compound, space group, system, measured, method, remark, result
K2CuSb, Cmcm, -, -, PET-OMAD-S (machine-learned potential), -, lowest ω_opt(Γ) (< 0 if imaginary) -32.38 cm-1
ZrBr4, P2/c, +3% biaxial strain in the (001) plane, -, r²SCAN+D3(BJ), -, volume per atom 34.0 A^3/atom
HfO2, P6422, at 2 GPa, HfO2 (P21/c) at ambient pressure: volume 11.53 Å³/atom (diffraction), PBE, doubtful, volume per atom 20.0 A^3/atom
MgGeO3, R32, -, "MgGeO3 (C2/c): volume 10.88 Å³/atom (293 K, diffraction)", MACE-MPA-0+D3(BJ) (machine-learned potential), -, volume per atom 9.8 A^3/atom
BiAlO3, P4mm, -, -, HSE06@PBE, -, computed E_gap 3.04 eV
ordered Hf0.25Zr0.75S2, P-4m2, -, -, r²SCAN, -, computed E_gap 1.19 eV
TaAlN2, P-3m1, -, -, PBE, -, electronic density of states near the Fermi level (within about 0.2 eV) 0.219 states/eV per atom; average Fermi velocity 5.157 10⁵ m/s
RhCu2Al6, C2/m, at 5 GPa, -, PBEsol, -, volume per atom 15.7 A^3/atom
Ge2Ga2Te5, P-3m1, -, -, revTPSS, -, electronic density of states near the Fermi level (within about 0.2 eV) 0.356 states/eV per atom
CdI2, R-3m, -, "CdI2 (CdI2 type, P-3m1): shear modulus 8.51 GPa (298 K, Hill average of single-crystal elastic constants, Brillouin scattering)", LDA, -, Hill shear modulus 11.18 GPa; VRH-averaged elastic modulus E 28.65 GPa; C11 50.86 GPa; C12 18.00 GPa; C13 11.22 GPa
Ta2VMn, P2/m, -, -, LDA, -, electronic density of states near the Fermi level (within about 0.2 eV) 0.901 states/eV per atom; average Fermi velocity 4.056 10⁵ m/s
Pb2Si3C3Sn2, P3m1, -, -, LDA, doubtful: it includes the strain energy of another functional's geometry, enthalpy of formation 0.39 eV per atom
NaCl, -, -, "NaCl (Fm-3m): highest zone-centre phonon 164 cm⁻¹ (film, far-infrared transmission)", PBE, without LO-TO splitting, highest-frequency Γ mode without LO–TO splitting 153 cm-1
L12 Ag3Mg, Pm-3m, -, -, PBE, without LO-TO splitting, highest-frequency Γ mode without LO–TO splitting 207 cm-1
ordered In0.5Ga0.5AlO3, R3, -1.5% uniaxial strain along [11-20], -, SevenNet-0+D3(BJ) (machine-learned potential), -, ΔE vs. the undeformed cell 1.862 meV atom⁻¹; uniaxial normal stress (compression negative) -4.021 GPa
HfV3Nb2N6, P3m1, -, -, MACE-MPA-0 (machine-learned potential), -, compression modulus 278 GPa
CdHgBe2S4, P3m1, +0.75% uniaxial strain along [0001], -, PBEsol, -, unit-cell parameter a 3.720 angstrom; unit-cell edge length c 12.85 angstrom; calculated density 4.953 g/cm^3; ⟨dNN⟩ 2.235 angstrom; minimum distance from Cd to its nearest neighbors 2.466 angstrom; maximum first-shell bond length around cadmium 2.485 angstrom
CoNiF4, Cmmm, -, -, SevenNet-0 (machine-learned potential), without LO-TO splitting, highest-frequency Γ mode without LO–TO splitting 429 cm-1
SnSiO4, Cmmm, "+1.5% biaxial strain in the (010) plane, other dimensions held", -, LDA, -, "computed direct gap Eg,dir 1.683 eV"
V2TaAsS6, Cm, -, -, HSE06, "doubtful: the step to a band edge, which was taken from another method's bands, may not hold here", "computed direct gap Eg,dir 0.549 eV"
ordered MnSe0.5Te0.5, P-4m2, -, -, MACE-MPA-0 (machine-learned potential), not the ground state, Hill shear modulus 14.41 GPa; VRH-averaged elastic modulus E 38.81 GPa; C11 63.92 GPa; C12 25.46 GPa; C13 35.42 GPa; C33 57.87 GPa
Cu2PbO2, C2/c, -, "band gap 1.7 eV (powder, optical measurement)", PBE0, -, "computed direct gap Eg,dir 2.502 eV"
ordered Al0.625In0.125Ga0.25Sb0.25As0.75, Pm, -, -, r²SCAN+rVV10, -, computed E_gap 1.04 eV
Ga2AlAs3, Cm, -, -, PBE, -, volume per atom 23.7 A^3/atom